crystal & space group & case & functional & result & measured \\
\hline
cubic Cs2HgCdF6 (cesium mercury cadmium fluoride) & No. 225 & gap: HSE06, wavelength: 589, thickness: 500 & DFT-r2SCAN & calculated Kane energy at the minimum direct band gap 0.00 eV & - \\
Cs2GeO3 & C2/m & - & DFT-r2SCAN & cell volume per atom 22.3 Å³/atom & Cs2GeO3 (P21/c): volume 22.51 Å³/atom (diffraction) \\
monoclinic Lu2Ge2O7 & No. 12 & - & r2SCANh & magnetization M 0.00 Bohr magnetons per atom & - \\
tetragonal Co2OsSi4 (cobalt osmium silicide) & No. 88 & - & DFT-r2SCAN & magnetization M 0.00 Bohr magnetons per atom & - \\
GeSiO4 & Cmmm & temperature: 300 & Boltzmann equation in r2SCAN & Tr(κ_L)/3 (r2SCAN, T = 300 K) 52.6 W/(m K); lattice thermal conductivity along the least conductive direction at room temperature (BTE, r2SCAN) 40.88 W/(m K); lattice thermal conductivity anisotropy ratio κ_max/κ_min at room temperature (BTE, r2SCAN) 1.68; mean relative phonon linewidth at room temperature (BTE, r2SCAN) 0.70 %; Wigner coherence term as a fraction of the total lattice thermal conductivity at room temperature (r2SCAN, Boltzmann transport) 0.70 % & - \\
rhombohedral InAlO3 (indium aluminum oxide) & No. 161 & - & DFT-r2SCAN & E_f -2.52 eV/atom & - \\
rhombohedral Bi6MoO12 (bismuth molybdenum oxide) & No. 148 & temperature: 900, bands: hse06, carriers: electrons, doping: 19 & strained cells' levels (r2SCAN, without spin-orbit coupling) & deformation potential Ξ of the conduction band 0.6 eV & - \\
orthorhombic ZrSn2Se4 (zirconium tin selenide) & No. 55 & (1 1 0)-oriented surface & DFT-r2SCAN & surface energy 0.06 J m⁻² & - \\
FeCoGe4 & Cmmm & - & DFT-r2SCAN & E_f 0.11 eV/atom & - \\
hexagonal TiW3O8 (titanium tungsten oxide) & No. 186 & - & r2SCAN+U & E_f -2.17 eV/atom & - \\
triclinic Ag3CuSi2Te6 & No. 1 & - & r2SCAN+rVV10 & cell volume per atom 28.7 Å³/atom & - \\
hexagonal K-Ag-Au compound KAg3Au2 & No. 191 & - & DFT-r2SCAN & calculated density 9.65 g/cm^3; E_compound − E_competing phases 27 meV per atom; energy of cohesion 2.85 eV/atom; density of states at the Fermi level 0.22 per eV per atom & - \\
tetragonal Fe-Co-Ni compound FeCo6Ni3 & No. 123 & - & DFT-r2SCAN & G 90 GPa; Young modulus 236 GPa & - \\
triclinic Cu3AgP8 (copper silver phosphide) & No. 1 & - & DFT-r2SCAN & cell volume per atom 16.8 Å³/atom & - \\
W7MoTe16 & P-6m2 & - & DFT-HSE06 & cell volume per atom 27.1 Å³/atom & - \\
NiAs-type PtSb & P63/mmc & - & DFT-r2SCAN & cell volume per atom 20.9 Å³/atom & volume 20.10 Å³/atom (diffraction) \\
tetragonal Sc-Ru-In-Ga compound Sc15Ru20In4Ga & No. 87 & - & DFT-r2SCAN & magnetization M 0.00 Bohr magnetons per atom & - \\
hexagonal Na-Cd-In compound NaCd12In & No. 174 & - & DFT-r2SCAN & magnetization M 0.00 Bohr magnetons per atom & - \\
orthorhombic SrCu2O3 (strontium copper oxide) & No. 65 & - & r2SCAN+U+rVV10 & minimum optical vibrational frequency 128 cm⁻¹ & - \\
cubic K3Ba4AgHf4Ta4O24 & No. 215 & temperature: 300 & DFT-r2SCAN & κ_L,c(300 K) from DFT (r2SCAN) + phonon BTE 5.38 W/(m K) & - \\
orthorhombic TiRuAl2Si2 (titanium ruthenium aluminum silicide) & No. 22 & - & DFT-r2SCAN & cell volume per atom 14.1 Å³/atom & - \\
CsGa11Sb12 & C2 & - & r2SCAN+rVV10 & E_f -0.23 eV/atom & - \\
V3B8 & C2/m & - & DFT-PBEsol & bulk elastic modulus 284 GPa & - \\
monoclinic MgSnN2 (magnesium tin nitride) & No. 14 & - & DFT-HSE06 & E_f -0.31 eV/atom & - \\
tetragonal Ba11CdTe4O24 & No. 88 & - & DFT-HSE06 & calculated E_g 4.66 eV & - \\
monoclinic Ag2PtO3 (silver platinum oxide) & No. 8 & temperature: 900, bands: hse06, carriers: electrons, doping: 19 & AMSET without the carriers' screening of phonons (r2SCAN's bands fitted to HSE06's, with spin-orbit coupling) & AMSET-calculated electron mobility μ_e at 900 K 19 cm2/V·s; AMSET electron mobility along the second-best axis at 900 K 24 cm2/V·s; polar optical phonon (POP) fraction of intrinsic electron scattering at 900 K 84 %; polar optical phonon scattering rate of electrons in the pure crystal at 900 K 105.8 per ps; AMSET carrier mobility at an n-type doping level of 10¹⁹ cm⁻³ and T = 900 K 17 cm2/V·s; electron conductivity σ_n at 900 K (10¹⁹ electrons/cm³, AMSET) 27 S/cm & - \\
CaBi5 & P-3m1 & - & DFT-r2SCAN & magnetization M 0.00 Bohr magnetons per atom & - \\
tetragonal Zn3BeS4 (zinc beryllium sulfide) & No. 115 & - & DFT-r2SCAN & bulk elastic modulus 83 GPa & - \\
orthorhombic KInSb3P & No. 62 & temperature: 300 & DFT-r2SCAN & lattice contribution to the thermal conductivity at room temperature, maximized over direction (Boltzmann equation, r2SCAN functional) 3.18 W/(m K); isotopically pure average lattice thermal conductivity at room temperature (r2SCAN, BTE) 1.57 W/(m K); proportion of heat-carrying phonon scattering due to four-phonon interactions in an r2SCAN BTE calculation at room temperature 12.4 %; κ-weighted median phonon MFP (r2SCAN, BTE, 300 K) 14.3 nm; BTE-calculated LTC along the a axis at room temperature using r2SCAN 0.70 W/(m K); lattice thermal conductivity along the b axis at room temperature (BTE, r2SCAN) 3.18 W/(m K) & - \\
triclinic Nb2SiTe4 & No. 2 & (0 1 0)-oriented surface & r2SCAN+rVV10 & surface energy 0.17 J m⁻² & - \\
beta-GaS & No. 194 & - & r2SCAN+rVV10 & magnetization M 0.00 Bohr magnetons per atom & - \\
delafossite CuAlO2 & No. 166 & temperature: 300, grain: 20 & Boltzmann equation in PET-MAD, on a structure that the potential relaxed and DFT didn't & Tr(κ_L)/3 at room temperature (BTE, ML interatomic potential) 61.91 W/(m K); largest eigenvalue of the κ_l tensor at room temperature (MLIP + BTE) 81.72 W/(m K); lowest directional lattice thermal conductivity at room temperature from the Boltzmann transport equation with a machine-learning interatomic potential 52.00 W/(m K); ratio of maximum to minimum directional lattice thermal conductivity at room temperature from the Boltzmann transport equation with a machine learning interatomic potential 1.57; mean lattice contribution to the thermal conductivity at room temperature with all elements monoisotopic (Boltzmann equation, machine-learnt potential) 63.15 W/(m K); average fractional linewidth Γ/ω at room temperature from the phonon BTE with an ML potential 1.03 % & thermal conductivity 3.5 W/(m K) (delafossite, 298 K, bulk material) \\